Calculated properties

SCAN run on trigonal PbSnBi2 in P3m1, No. 156 (remark: doubtful) finished: mean magnitude of the group velocity on the Fermi surface = 6.025 10⁵ m/s
optB88-vdW run on MoTeSe in P3m1 finished: mean magnitude of the group velocity on the Fermi surface = 2.782 10⁵ m/s
DFT (PBEsol) run on L10 NiCu in P4/mmm, No. 123 finished: mean magnitude of the group velocity on the Fermi surface = 2.847 10⁵ m/s
DFT (r2SCAN) run on hexagonal strontium disilicide (SrSi2) in P6/mmm, No. 191 finished: mean magnitude of the group velocity on the Fermi surface = 6.585 10⁵ m/s
revPBE run on trigonal ordered Si0.5Sn0.5 in P-3m1, No. 164 finished: mean magnitude of the group velocity on the Fermi surface = 4.574 10⁵ m/s
r2SCAN+rVV10 run on cubic europium telluride (EuTe) in Fm-3m, No. 225 finished: mean magnitude of the group velocity on the Fermi surface = 1.514 10⁵ m/s, Hill shear modulus = 24.81 GPa, modulus of elasticity (Hill average) = 61.38 GPa, C11 = 105.2 GPa, C12 = 5.79 GPa, C44 = 14.95 GPa [expt.: C11 93.6 GPa (single crystal, 77.6 K, ultrasonic velocities), C12 6.7 GPa (single crystal, 77.6 K, ultrasonic velocities), C44 16.3 GPa (single crystal, 77.6 K, ultrasonic velocities)]
DFT (PBEsol) run on tetragonal Pt2ZnAg in P4/mmm, No. 123 (remark: doubtful) finished: mean magnitude of the group velocity on the Fermi surface = 5.260 10⁵ m/s
WC run on CrB-type calcium monosilicide (remark: doubtful) finished: mean magnitude of the group velocity on the Fermi surface = 3.492 10⁵ m/s